{"formula": "ScHBrI", "sg": "R3m", "xc": "HSE06+D3(BJ)", "volume per atom [Å³/atom]": 20}
{"formula": "KGaTe₂", "sg": "I4/mcm", "xc": "LDA", "volume per atom [Å³/atom]": 29}
{"formula": "MoAs₂", "sg": "Fd3̄m", "xc": "HSE06", "volume per atom [Å³/atom]": 51, "measured": "MoAs2 (C2): volume = 16.77 Å³/atom (diffraction)"}
{"formula": "Sb2O3", "sg": "P21/c", "case": "-2.4% biaxial strain in the (010) plane", "xc": "r²SCAN+D3(BJ)", "remark": "doubtful: it relaxed to a cell whose proportions differ from the given one's by over 8%", "volume per atom [Å³/atom]": 17, "measured": "unstrained Sb2O3 (Fd-3m): volume = 17.10 Å³/atom (diffraction)"}
{"formula": "SrSiO₃", "sg": "R3̄", "xc": "rigid-ion Morse (force field)", "volume per atom [Å³/atom]": 12, "measured": "SrSiO3 (C2/c): volume = 14.92 Å³/atom (293 K, diffraction)"}
{"formula": "In₂Al₅As₄Bi₃", "sg": "R3m", "xc": "PBEsol", "volume per atom [Å³/atom]": 28}
{"formula": "ScAuC₂", "sg": "Amm2", "xc": "r2SCAN", "volume per atom [Å³/atom]": 14}
{"formula": "Hf₂Ge", "sg": "I4/mcm", "case": "+1.5% uniaxial strain parallel to [100]", "xc": "PET-OMat-S (machine-learned potential)", "volume per atom [Å³/atom]": 20}
{"formula": "Al", "sg": "P6/mmm", "xc": "LDA", "volume per atom [Å³/atom]": 16, "measured": "Al (Fm-3m): volume = 16.60 Å³/atom (diffraction)"}
{"formula": "Ag₂CdTiTe₄", "sg": "I4̄2m", "xc": "r2SCAN", "volume per atom [Å³/atom]": 32}
{"formula": "LaPd₂Al", "sg": "R3̄m", "xc": "HISS", "volume per atom [Å³/atom]": 21}
{"formula": "C", "sg": "Fd-3m", "case": "-2.4% uniaxial strain along [111]", "xc": "LCBOP (force field)", "volume per atom [Å³/atom]": 6, "measured": "unstrained C (Fd-3m): volume = 5.67 Å³/atom (323 K, diffraction)"}